First-principles data

formula, symmetry, case, method, result, expt.
Hf2Sn (21-30) surface, P63/mmc, -, r2SCAN meta-GGA, γ_surf 1.5 J/m², -
SrAg2GeS4, I222, -, HSE06+D3, calculated band gap 1.4 eV, "SrAg2GeS4 (tetragonal Ag2BaGeS4 type, I-42m): band gap 1.73 eV (powder, diffuse reflectance)"
Zr15WO9N16 (40-41) surface, R3, -, r2SCAN meta-GGA, γ_surf 1.3 J/m², -
NaOH·H2O, P21/c, -, r²SCAN+rVV10, E_exf 19.4 meV Å⁻², -
antifluorite Li2O, -, -, r²SCAN+rVV10, V/N 8 Å3/atom, volume 8.22 Å³/atom (diffraction)
Sr2Cu(AsO4)2, C2/m, -, DFT (PBEsol), site magnetic moment (max.) 0.57 μB; μ_0M_s 0.00 T; E(lowest non-FM order) − E(FM) -32 meV per magnetic atom, -
CrB-type YSi (111) surface, -, -, r²SCAN+rVV10, γ_surf 1.3 J/m², -
Ba3CaCu5Ag (001) surface, P21/m, -, r2SCAN meta-GGA, γ_surf 0.4 J/m², -
Re2GaAlSi2, Pmma, -, HSE06 hybrid DFT, calculated band gap 0.9 eV, -
TiNbV2O9Cl, P4/n, -, r²SCAN+U+rVV10, enthalpy of formation -2.6 eV per atom, -
Cu2Mo4O13, P-1, -, r2SCAN meta-GGA, enthalpy of formation -1.8 eV per atom, -
Co3SnBi, Pnma, -, r²SCAN+rVV10, D_calc 10.55 g/cm3; ΔE vs. competing phases 256 meV per atom; cohesive energy of the solid 3.94 eV per atom; Fermi-level density of states 0.25 per eV per atom, -
Sr4(CN2)N2, Pnma, -, r²SCAN+rVV10, enthalpy of formation -0.9 eV per atom, -
Al3V3O8, R3m, -, r2SCAN meta-GGA, site magnetic moment (max.) 1.95 μB; μ_0M_s 0.00 T; E(lowest non-FM order) − E(FM) -199 meV per magnetic atom, -
NaSc3Ga4Zr2N10, R3m, -, r2SCAN meta-GGA, rigidity modulus 96 GPa; Young modulus 243 GPa, -
RbSc4B6O2, R-3m, -, "a learned potential, on slabs that it relaxed and DFT didn't", "area fraction of the dominant facet family in the Wulff shape (MLIP-relaxed slabs, no DFT relaxation) 79 %; equilibrium crystal shape (ECS) elongation from MLFF-relaxed slabs without DFT relaxation 1; Wulff shape sphericity (MLIP-relaxed slabs, no DFT relaxation) 0.52", -
BaAc2Al2TiO9, P63/mmc, -, r2SCAN meta-GGA, enthalpy of formation -3.5 eV per atom, -
Cd4BeS5, I-4, -, r²SCAN+rVV10, magnetic moment per atom 0.0 μB per atom, -
Sr5In2Al3Sn, P-6m2, (0001) surface, RPBE, RPBE adsorption energy of H -0.05 eV, -
Ti3C2As, P63/mmc, -, DFT (PBEsol), enthalpy of formation -1.0 eV per atom, -
Rh4Ti3Te4, I-42m, -, r²SCAN+rVV10, V/N 20 Å3/atom, -
Na2Sr(O2)2, C2/m, -, HSE06 hybrid DFT, magnetic moment per atom 0.0 μB per atom, -
W26C27 (20-21) surface, P-6m2, -, r2SCAN meta-GGA, γ_surf 3.5 J/m², -
La2Re2O (311) surface, Fd-3m, -, r2SCAN meta-GGA, γ_surf 1.3 J/m², -